First-principles data

DD-RSH-CAM+SOC predicts that Au2HgSiS2Se2 in C2, No. 5 has a theoretical min. direct gap of 2.558 eV. HSE06 hybrid DFT gives Bi2Ti4O11 in C2/m (+0.5% uniaxial strain along [010]) a theoretical min. direct gap of 4.016 eV, a strain energy per atom of 0.240 meV atom⁻¹ and a uniaxial stress σ (positive in tension) of 1.258 GPa. evGW0@PBEsol predicts that Ga2O3 in Pbcn has a theoretical min. direct gap of 4.713 eV. As measured, Ga2O3 (β, C2/m) has a smallest direct gap of 4.9 eV (ARPES). GGA-PBEsol predicts that RbK3Se2 in P-4m2 has a theoretical min. direct gap of 2.010 eV. SCAN predicts that Cu2CdSnS2Se2 in Fmm2, No. 42 has a theoretical min. direct gap of 0.156 eV. HISS gives Cs2GeCl5I in I4mm, No. 107 a theoretical min. direct gap of 2.584 eV. GW (G0W0 from r2SCAN) predicts that Cd3HgBe2Te6 in P3m1, No. 156 has a theoretical min. direct gap of 1.372 eV. HSE06 hybrid DFT predicts that Cd6HgS6Se in R3m, No. 160 has a theoretical min. direct gap of 1.307 eV. ωB97X gives Ga4TeS3 in P3m1 (-1.5% biaxial strain in the (0001) plane) a theoretical min. direct gap of 5.201 eV. HSE06 hybrid DFT gives Sn6SeTe5 in C2/m, No. 12 (on the lattice of Pb6SeTe5) a theoretical min. direct gap of 0.399 eV. TASK gives ordered Mg0.5Zn0.5O in P-4m2, No. 115 (at 3 GPa) a theoretical min. direct gap of 3.632 eV. As measured, Mg0.5Zn0.5O (alloy, P63mc) has a band gap of 4.5 eV (film). DFT-LDA gives In2S2Se in R-3m, No. 166 a theoretical min. direct gap of 0.585 eV. r2SCAN meta-GGA predicts that Mo2SSe2Te in Pm, No. 6 (+1% biaxial strain in the (001) plane) has a theoretical min. direct gap of 1.487 eV. PBEsol0 predicts that GaAsSiTe in P3m1, No. 156 (on the lattice of GaAsSiSe) has a theoretical min. direct gap of 2.178 eV. SCAN0 gives Ca3SiO in Imma, No. 74 (+2% biaxial strain in the (001) plane, other dimensions held) a theoretical min. direct gap of 1.325 eV. Experimentally, unstrained Ca3SiO (Imma) has a band gap of 0.87 eV (powder, diffuse reflectance). HSE06 hybrid DFT gives titanium orthosilicate in Cmmm, No. 65 (at 20 GPa) a theoretical min. direct gap of 2.724 eV.